{"formula": "CoFeN", "sg": "Pmn2₁", "xc": "PET-OMat-S (machine-learned potential)", "heat of formation [eV per atom]": -0.02}
{"formula": "P₂S₃", "sg": "P-1", "xc": "PBE+D3(BJ)", "heat of formation [eV per atom]": -0.22, "experiment": "P2S3 (phase not stated): formation enthalpy -19.2 kcal/mol (relative to white phosphorus)"}
{"formula": "Li2CrO3", "sg": "Cc", "case": "(010) surface, 4.2 Å film", "xc": "PET-OMat-S (machine-learned potential)", "surface energy γ [J/m2]": 1.01}
{"formula": "CuNiS₂Se₂", "sg": "P2/m", "case": "(110) slab, 8.7 Å slab", "xc": "LDA", "remark": "doubtful: it includes the strain energy of another functional's geometry", "surface energy γ [J/m2]": 0.45}
{"formula": "HfZr2TiO8", "sg": "Pm", "case": "neutral Li interstitial, 24-atom cell", "xc": "PBE", "total magnetic moment per cell [μB]": 1, "maximum spin magnetic moment on a single atom [μB]": 0.679}
{"formula": "NbS₄Sb", "sg": "P-6m2", "xc": "PBE+D3(BJ)", "cell length a [Å]": 3.410, "unit-cell edge length c [Å]": 12.01}
{"formula": "D022 VAl3", "sg": "I4/mmm", "case": "In substituting for Al (site 1 of 2), 1 in 27", "xc": "r2SCAN", "cell length a [Å]": 3.763, "unit-cell edge length c [Å]": 8.277, "average nearest-neighbor distance at the 12-coordinate dopant site [Å]": 2.797, "volume change per atom [%]": 1.439}
{"formula": "Ga2TeSe", "sg": "R3m", "case": "sheet, 3 layers", "xc": "HSE06@PBE", "calculated bandgap energy [eV]": 1.28, "experiment": "GaTe0.5Se0.5 (alloy, monoclinic, C2/m): band gap 1.8 eV (nanostructure, photoluminescence)"}
{"formula": "AsCl₆KRb₂", "sg": "Fm-3m", "xc": "PBEsol", "heat of formation [eV per atom]": -1.51}
{"formula": "PtTe", "case": "(10-10)-oriented film, thickness ~7 Å, Se replacing the outermost Te atoms", "xc": "PBEsol", "work function [eV]": 5.21}
{"formula": "AuInPdPt", "sg": "Pmm2", "case": "(110) slab, 9.5 Å slab", "xc": "PBEsol", "remark": "doubtful: it includes the strain energy of another functional's geometry", "surface energy γ [J/m2]": 1.18}
{"formula": "Ga₈SSe₃Te₄", "sg": "P3m1", "case": "point defect Zn_Ga (site 7 of 8), doped with 3.12% zinc", "xc": "PBE+D3(BJ)", "cell length a [Å]": 3.918, "unit-cell edge length c [Å]": 32.06, "average nearest-neighbor distance at the 4-coordinate dopant site [Å]": 2.561, "volume change per atom [%]": -0.610}
{"formula": "BiSn", "sg": "I-4m2", "case": "(100) slab, 12.4 Å slab", "xc": "PBE", "average nearest-neighbour interatomic distance [Å]": 3.130, "film thickness (nucleus to nucleus) [Å]": 9.862, "closest atom–atom distance [Å]": 3.092}
{"formula": "MgO", "case": "(001) slab, 12.7 Å slab", "xc": "PBE", "surface energy γ [J/m2]": 0.90, "experiment": "surface energy 1.2 J/m² (rock-salt, (001) face)"}
{"formula": "gamma-InSe", "sg": "R3m", "xc": "rev-vdW-DF2", "calculated smallest valence-to-conduction band gap at the same k-point [eV]": 0.174, "experiment": "smallest direct gap 1.35 eV (rhombohedral)"}
{"formula": "ordered Ge₁.₅Si₁.₅N₄", "sg": "R3", "case": "point defect V_Si⁰, 28 atoms/cell", "xc": "RPBE", "total magnetic moment per cell [μB]": 4, "maximum spin magnetic moment on a single atom [μB]": 0.724}
{"formula": "Al₂AsGa₂PSb₂", "sg": "Pm", "xc": "PBE", "mean interatomic distance between phosphorus and its 4 nearest neighbouring atoms [Å]": 2.473, "mean interatomic distance between arsenic and its 4 nearest neighbouring atoms [Å]": 2.533}
{"formula": "ordered W₀.₇₅Mo₀.₂₅O₃", "sg": "Cm", "xc": "HSE06", "remark": "doubtful: the cell's symmetry or starting geometry may have kept it from a lower structure", "calculated largest energy gap near the Fermi level [eV]": 2.348, "calculated HOMO-LUMO gap [eV]": 2.348}
{"formula": "AsGa", "case": "point defect Zn_Ga, on 1 of 16 sublattice sites", "xc": "PBE", "cell length a [Å]": 5.739, "average nearest-neighbor distance at the 4-coordinate dopant site [Å]": 2.463, "volume change per atom [%]": -0.300}
{"formula": "AlGaS₂Te", "sg": "Imm2", "case": "point defect Bi_Te (next to 2 Ga), on 1 of 6 sublattice sites", "xc": "PBEsol", "total magnetic moment per cell [μB]": 1, "maximum spin magnetic moment on a single atom [μB]": 0.276}
{"formula": "Cu2InGaSe4", "sg": "I-42m", "xc": "LDA", "energy relative to the composition-weighted average of CuInSe₂ and CuGaSe₂ in their P-4m2 forms [meV/atom]": -1.439}
{"formula": "ilmenite-type LiNbO₃", "sg": "R-3", "case": "(10-11) slab, 13.0 Å slab", "xc": "HSE06@PBE", "calculated smallest valence-to-conduction band gap at the same k-point [eV]": 5.582, "experiment": "bulk LiNbO3 (R3c): smallest direct gap 4.0 eV (single crystal, 298 K, direct transition)"}
{"formula": "marcasite-type NiSb₂", "case": "(010) slab, 15.9 Å slab", "xc": "r2SCAN", "work function [eV]": 4.58}
{"formula": "Al₂GaInO₆", "sg": "Cm", "case": "point defect N_O (next to 2 Al, 1 Ga and 1 In), on 1 of 18 sublattice sites", "xc": "PBEsol", "cell length a [Å]": 12.35, "b-axis length [Å]": 3.070, "unit-cell edge length c [Å]": 5.911, "average nearest-neighbor distance at the 4-coordinate dopant site [Å]": 2.041, "volume change per atom [%]": 0.530}